DFT results

Compound & Space group & Case & experimental value & Theory & Remark & Theoretical smallest direct gap [eV] \\
\hline
ordered GeS0.25Se0.5Te0.25 & Pm & uniaxial [100] strain of -0.75% & - & PBE0@PBE & - & 1.854 \\
Pb4GeSeTe4 & R3m & +1.6% (0001) biaxial strain & - & PBEsol & - & 0.479 \\
GeC3 & P-4m2 & - & - & GFN1-xTB (tight binding) & - & 3.236 \\
GeBi2Sb2Te7 & P-3m1 & -3.6% (0001) biaxial strain & - & LDA & doubtful: the gap is so narrow that the bands may be crossed or inverted & 0.386 \\
VAsO5 & Pmn21 & - & - & LDA & - & 1.642 \\
GeBi2Te4 & - & 2D sheet, +2% uniaxial strain along the shortest lattice vector & - & PBE0@PBE & - & 1.419 \\
Ga2AlSb3 & I-4m2 & - & - & GW (G0W0 from PBE) & - & 1.054 \\
α-NaVO3 & C2/c & +1% biaxial strain in the (100) plane, other dimensions held & unstrained NaVO3 (C2/c): band gap 3.1 eV (powder, 295 K, diffuse reflectance) & HSE06 & - & 4.845 \\
lead metasilicate (PbSiO3) & Pm-3m & - & - & RPBE & - & 3.315 \\
ilmenite-type MgGeO3 & R-3 & at 2.5 GPa & MgGeO3 (Pbca) at ambient pressure: optical gap 5.68 eV (polycrystal, 295 K, diffuse reflectance) & HSE06@PBE & - & 6.078 \\
AuCu2I3 & P3m1 & - & - & HSE03 & - & 1.573 \\
ordered Hf0.5Zr0.5S2 & P-3m1 & under biaxial strain of +1.6% in the (0001) plane, other dimensions fixed & - & r2SCAN+rVV10 & - & 1.648 \\
Tl2LiInCl6 & P-3m1 & at a pressure of 6 GPa & - & PBE & - & 3.113 \\
BeZnSe2 & P3m1 & applied [0001]–[11-20] shear of +3% & - & HSE06@PBE & - & 3.114 \\
cesium silver antimony chloride double perovskite & - & +1% (110) biaxial strain & - & HSE06@PBE & - & 3.275 \\
ordered CdTe0.5Se0.5 & P-4m2 & -2.4% (110) biaxial strain & - & HSE06@PBE & - & 1.114 \\